DFT results

- NbRuSi2 in P4/nmm: PET-OMat-S (machine-learned potential) (remark: without LO-TO splitting) highest phonon wavenumber at q = 0 (without LO–TO splitting) 370 cm⁻¹
- Te4AsP3I4 in P3m1: SCAN+rVV10 (remark: doubtful) average electron effective mass 0.24 m₀
- L12 HfIr3, applied [001]–[110] shear of +1.5%: MS-B86bl near-Fermi-level density of states (DOS, window half-width ≈ 0.2 eV) 0.661 states/eV per atom, ⟨vF⟩ 5.119 10⁵ m/s, energy difference ΔE with respect to the unstrained lattice 2.461 meV per atom, shear stress 3.494 GPa
- PdSn2 in Fm-3m: rSCAN enthalpy of formation -0.33 eV per atom [measured: PdSn2 (I41/acd): formation enthalpy -150 kJ/mol (at 300 K, by direct drop calorimetry)]
- BBr2MgNaO3Zn in R3, #146: r2SCAN meta-GGA enthalpy of formation -2.18 eV per atom
- Br2Cl4HfRb2 in I4/m, #87: r2SCAN meta-GGA (remark: without LO-TO splitting) highest phonon wavenumber at q = 0 (without LO–TO splitting) 313 cm⁻¹
- LaCuGa2Al in I-4m2: DFT (PBEsol) near-Fermi-level density of states (DOS, window half-width ≈ 0.2 eV) 0.262 states/eV per atom, Hill shear modulus 51.85 GPa, Hill Young's modulus EH 130.6 GPa, C11 151.4 GPa, C12 47.96 GPa, C13 67.82 GPa
- MoNb2Ru9 in P-3m1, #164: DFT (PBEsol) lowest q = 0 optical phonon frequency ν_opt (minus sign if imaginary) 104.0 cm⁻¹
- Re3TaTi2 in P3m1, #156: DFT (PBEsol) lowest q = 0 optical phonon frequency ν_opt (minus sign if imaginary) 130.4 cm⁻¹, phonon-limited basal-plane resistivity at 300 K 11.96 μΩ cm, phonon-limited electrical resistivity ρc at 300 K 12.31 μΩ cm, e-ph coupling constant 0.274, electron mean free path at 300 K 9.966 nm
- MnNiPtSc in F-43m, #216, same cell size and shape as ScMnRhPt: r2SCAN meta-GGA magnetic moment 1.25 Bohr magnetons per atom
- CsRbTe2 in Pmc21: r2SCAN meta-GGA atomic volume 43.4 Å^3/atom
- B20 AlPt: EAM (force field) atomic volume 15.3 Å^3/atom
- Al2NiPt in Cm, #8: rev-vdW-DF2 calculated energy gap 0.00 eV
- LaZr3 in P-6m2, #187: LDA (VWN) calculated energy gap 0.00 eV
- S3Sn2Te in Pmn2_1, #31: r²SCAN+rVV10 enthalpy of formation -0.44 eV per atom
- Ag2AlAsS4 in P1, #1, biaxially strained by +2.4% in the (001) plane, cell otherwise fixed: DFT (PBEsol) energy difference ΔE with respect to the unstrained lattice 7.468 meV per atom, avg. in-plane stress (+ = tension) 2.101 GPa
- Ba3Sc4O9 in R3, on the lattice of Ba3Lu4O9: HSE06 hybrid DFT calculated energy gap 4.74 eV
- SrHN in I4mm: TASK calculated smallest valence-to-conduction band gap at the same k-point 3.647 eV
- BaHP in R3m, #160: r²SCAN-L calculated smallest valence-to-conduction band gap at the same k-point 1.384 eV
- AlB2GaN4 in R3m, #160, at 10 GPa: PBEsol on HSE06 bands + SOC directionally averaged electron mobility at 300 K 265.2 cm²/(V s), in-plane (basal) electron mobility at 300 K 229.8 cm²/(V s), electron mobility parallel to c at 300 K 336.1 cm²/(V s), Tr(μh)/3 at T = 300 K 32.81 cm²/(V s), basal-plane hole mobility at 300 K 48.17 cm²/(V s), hole drift mobility μp (∥ c, T = 300 K) 2.107 cm²/(V s)
- In3N2PY6 in C2/m, #12: DFT-LDA (remark: doubtful: it includes the strain energy of another functional's geometry) enthalpy of formation -1.17 eV per atom
- AsFe5Si in P4/mmm, #123: LDA (VWN) near-Fermi-level density of states (DOS, window half-width ≈ 0.2 eV) 1.282 states/eV per atom, spin polarization ratio near the Fermi energy -53.73 %, maximum atom-resolved spin moment 2.212 Bohr magnetons
- BiScSeTe2 in R-3m, #166: r²SCAN+rVV10 average electron effective mass 0.20 m₀
- ScTaB4 in P6/mmm: rev-vdW-DF2 atomic volume 9.4 Å^3/atom
- Bi2P2TiZr3 in P3m1, #156: r²SCAN-L near-Fermi-level density of states (DOS, window half-width ≈ 0.2 eV) 0.342 states/eV per atom
- WC-type molybdenum mononitride in P-6m2, #187: r2SCAN meta-GGA bulk modulus 370 GPa [measured: MoN (hexagonal delta, P63mc): bulk modulus 335 GPa (powder, synchrotron XRD in diamond-anvil cell)]
- Hf3SSe3Te2 in P3m1, #156: DFT-LDA near-Fermi-level density of states (DOS, window half-width ≈ 0.2 eV) 0.230 states/eV per atom
- P2PdW in P6_3/mmc, #194: PET-OMat-S (machine-learned potential) C44 77.72 GPa, Poisson's ratio from the Hill-averaged bulk and shear moduli 0.334, longitudinal sound velocity vl (polycrystalline) 5.120 km s⁻¹, polycrystalline shear wave velocity 2.556 km s⁻¹, Debye temperature ΘD from the average sound velocity 343.2 K
- YPd2P2 in P4/mmm: DFT (PBEsol) in-plane ρλ product 15.00 10⁻¹⁶ Ω m², out-of-plane (c-axis) ρλ product 7.145 10⁻¹⁶ Ω m², Poisson's ratio from the Hill-averaged bulk and shear moduli 0.366, longitudinal sound velocity vl (polycrystalline) 5.138 km s⁻¹, polycrystalline shear wave velocity 2.360 km s⁻¹, Debye temperature ΘD from the average sound velocity 313.1 K
- Zr2S in P-3m1: r²SCAN+SOC near-Fermi-level density of states (DOS, window half-width ≈ 0.4 eV) 0.435 states/eV per atom
- strontium carbonate in C2/m, #12: r²SCAN+D3(BJ) calculated energy gap 4.97 eV
- Ba3InO in Pm-3m, #221: SevenNet-0 (machine-learned potential) longitudinal sound velocity vl (polycrystalline) 3.431 km s⁻¹, polycrystalline shear wave velocity 1.693 km s⁻¹, Debye temperature ΘD from the average sound velocity 174.6 K